Lattice constant c: theory against experiment

tetragonal NaNbO3 (P4/mbm)
- calculated, r²SCAN: 3.959 Å
- calculated, GGA-PBE: 3.982 Å
- calculated, DFT-LDA: 3.93 Å
- calculated, GGA-PBEsol: 3.953 Å
- expt.: 3.943 Å (phase II, tetragonal, 873 K)

CsAsF6 (R-3)
- calculated, r²SCAN: 7.877 Å
- calculated, DFT-LDA: 7.594 Å
- calculated, GGA-PBEsol: 7.878 Å
- calculated, GGA-PBE: 8.13 Å
- expt.: 8.05 Å (single crystal, single-crystal X-ray diffraction)

La3V2N6 (I4/mmm)
- calculated, r²SCAN: 19.99 Å
- expt.: 20.215 Å (diffraction)

MgBe2As2 (P-3m1)
- calculated, DFT-LDA: 6.341 Å
- calculated, HSE: 6.408 Å
- calculated, GGA-PBEsol: 6.397 Å
- calculated, r²SCAN: 6.415 Å
- expt.: 6.436 Å (Guinier X-ray powder diffraction)

α-WSi2
- calculated, DFT-LDA: 7.772 Å
- calculated, GGA-PBEsol: 7.819 Å
- calculated, HSE: 7.794 Å
- calculated, PBE0: 7.798 Å
- calculated, revPBE+D3: 7.759 Å
- calculated, BLYP: 7.947 Å
- calculated, GGA-PBE: 7.868 Å
- calculated, r2SCAN-L: 7.819 Å
- expt.: 7.88 Å (tetragonal)
- expt.: 7.835 Å (MoSi2 type)

La3CuSiS7 (P63)
- calculated, r²SCAN: 5.85 Å
- calculated, GGA-PBEsol: 5.76 Å
- expt.: 5.794 Å (La3CuSiS7 type)
- expt.: 5.799 Å (single crystal, 100 K, single-crystal X-ray diffraction)

LaIr3B2 (P6/mmm)
- calculated, r²SCAN: 3.108 Å
- calculated, GGA-PBEsol: 3.083 Å
- expt.: 3.115 Å (300 K, powder XRD)

Y2CF2 (P-3m1)
- calculated, HSE: 6.363 Å
- calculated, GGA-PBEsol: 6.327 Å
- calculated, r²SCAN: 6.322 Å
- expt.: 6.297 Å (300 K, powder XRD)
- expt.: 6.29 Å (powder XRD)

BaAg2S2 (P-3m1)
- calculated, HSE: 7.235 Å
- calculated, r²SCAN: 7.238 Å
- calculated, GGA-PBE: 7.272 Å
- calculated, GGA-PBEsol: 7.14 Å
- expt.: 7.194 Å (X-ray diffraction)

Na2Au (I4/mcm)
- calculated, DFT-LDA: 5.484 Å
- calculated, GGA-PBE: 5.67 Å
- calculated, GGA-PBEsol: 5.56 Å
- expt.: 5.51 Å (CuAl2 type (C16))

Nd2Fe2O3Se2 (I4/mmm)
- calculated, GGA-PBEsol: 18 Å
- expt.: 18.441 Å (powder X-ray diffraction)

PrCoGe (P4/nmm)
- calculated, GGA-PBEsol: 6.716 Å
- expt.: 6.856 Å (diffraction)
- expt.: 6.842 Å (PbFCl type)